Simulation summary

CaAg2Se4 (I41/a)
functional: DFT-LDA
formation energy: -0.50 eV/atom

BaSr2CaS4 (P2/m)
functional: DFT (PBEsol)
direction-averaged hole mass m_h (harmonic mean): 0.575 m₀
G_Hill: 32.57 GPa
VRH-averaged elastic modulus E: 81.04 GPa
Γ-point frequency of the computational cell's topmost phonon branch: 261.5 1/cm
isotropic Poisson ratio (VRH): 0.244
longitudinal sound speed in the polycrystalline material: 5.092 km/s

Sc3Co2Ga (P4/mmm), -3.6% [001] uniaxial strain
functional: HSE06 hybrid DFT
lowest q = 0 optical phonon frequency ν_opt (minus sign if imaginary): 117.7 1/cm

Ba3In2O6 (I4/mmm), -1% [110] uniaxial strain
functional: r2SCAN meta-GGA
remark: without LO-TO splitting
highest optical phonon frequency at Γ: 565 1/cm

Li2LaYTe4 (P2/m)
functional: r2SCAN meta-GGA
relative permittivity ε_r (electronic contribution, averaged over directions): 7.251
mean long-wavelength refractive index: 2.693

MgPbSn2Te4 (P2/m)
functional: PBE0
calculated lowest direct bandgap: 1.271 eV

red lead (Pbam), +3% [010] uniaxial strain
functional: r2SCAN meta-GGA
E_strain: 4.003 meV per atom
σ (uniaxial, tension positive): 2.418 GPa

InGa3As4 (Pmm2)
functional: HSEsol+SOC
calculated band gap: 0.72 eV
lab value: In0.25Ga0.75As (alloy, F-43m): band gap 1.18 eV (film, strained on GaAs, optical measurement)

lead metastannate (R-3)
functional: DFT-LDA
atomic volume: 15.8 A^3/atom
lab value: PbSnO3 (Fd-3m): volume 15.39 Å³/atom (diffraction)

Hf2InN2 (P2/m)
functional: rVV10
transverse acoustic velocity v_T in polycrystalline form: 2.326 km/s
Debye temperature from elastic constants: 298.0 K

Cs2KCdF6 (C2/m)
functional: r2SCAN meta-GGA
remark: doubtful
bulk modulus B: 35 GPa

MgZnSe2 (Pmn2_1)
functional: DFT (PBEsol)
bulk modulus B: 28 GPa

Nb2W2C3 (Imm2)
functional: DFT (PBEsol)
bulk modulus B: 312 GPa

lithium thioindate (P3m1)
functional: SOGGA
atomic volume: 19.9 A^3/atom
lab value: LiInS2 (Pna21): volume 22.43 Å³/atom (diffraction)

kesterite MgCu2SnSe4
functional: HSE06 hybrid DFT
calculated band gap: 1.10 eV

Be3Zn2SeTe4 (R3m)
functional: DFT (PBEsol)
direction-averaged hole mass m_h (harmonic mean): 0.316 m₀

NbRuRhAl (P4mm)
functional: OFR2
formation energy: -0.62 eV/atom

potassium azide (R-3m)
functional: HSE06+BSE
binding energy of the first direct exciton: 4.037 eV
lowest dipole-allowed exciton energy: 4.444 eV

CaAuSb (P6_3mc)
functional: DFT (PBEsol)
N(E) within ~0.2 eV of E_F: 0.062 states/eV per atom

Nb2TaMo (C2/m)
functional: PET-MAD-S 1.6 (machine-learned potential)
G_Hill: 38.43 GPa
VRH-averaged elastic modulus E: 105.1 GPa
isotropic Poisson ratio (VRH): 0.367
longitudinal sound speed in the polycrystalline material: 4.085 km/s
transverse acoustic velocity v_T in polycrystalline form: 1.870 km/s
Debye temperature from elastic constants: 241.8 K

Ta2SiGe (Amm2)
functional: HSE06 hybrid DFT
remark: doubtful: it includes the strain energy of another functional's geometry
formation energy: -0.26 eV/atom

Ga4C3 (R-3m), +1.6% equibiaxial strain in (0001)
functional: HISS
calculated band gap: 1.61 eV

Fe2NiGa inverse Heusler alloy, in the Fe2NiSi lattice
functional: r2SCAN meta-GGA
magnetic moment: 1.29 μB/atom
lab value: unstrained Fe2NiGa (inverse Heusler, Hg2CuTi type, F-43m): saturation moment per atom 1.222 μB (SQUID magnetometry)

zinc silicon nitride (I-42d)
functional: TPSS
electron effective mass m*: 0.31 m₀

CdZn3S2Se2 (R3m)
functional: r2SCAN meta-GGA
remark: doubtful
relative permittivity ε_r (electronic contribution, averaged over directions): 5.987
mean long-wavelength refractive index: 2.447

AgZr (P-3m1)
functional: HSE06 hybrid DFT
remark: doubtful: it relaxed to a cell whose proportions differ from the given one's by over 8%
N(E) within ~0.2 eV of E_F: 0.507 states/eV per atom
Fermi velocity averaged over the Fermi surface: 3.383 10⁵ m/s

Sc2In2C (R-3m)
functional: rVV10
remark: doubtful: it includes the strain energy of another functional's geometry
formation energy: -0.45 eV/atom

CrRu (Pm-3m)
functional: BLYP
N(E) within ~0.4 eV of E_F: 1.515 states/eV per atom
spin polarisation near the Fermi level: 74.78 %
largest on-site spin moment: 2.037 μB

Al2PSb (R3m), +0.75% [0001] uniaxial strain
functional: HSE06 hybrid DFT
remark: without LO-TO splitting
highest optical phonon frequency at Γ: 436 1/cm

BaMnO2 (Cmcm), on the lattice of BaCuO2
functional: r2SCAN meta-GGA
N(E) within ~0.2 eV of E_F: 0.169 states/eV per atom
spin polarisation near the Fermi level: -8.45 %
largest on-site spin moment: 3.259 μB

Ag2CdGeSe2Te2 (C2)
functional: HSE06 hybrid DFT
formation energy: -0.33 eV/atom

Ca8N4Se (F-43m)
functional: r2SCAN meta-GGA
atomic volume: 23.0 A^3/atom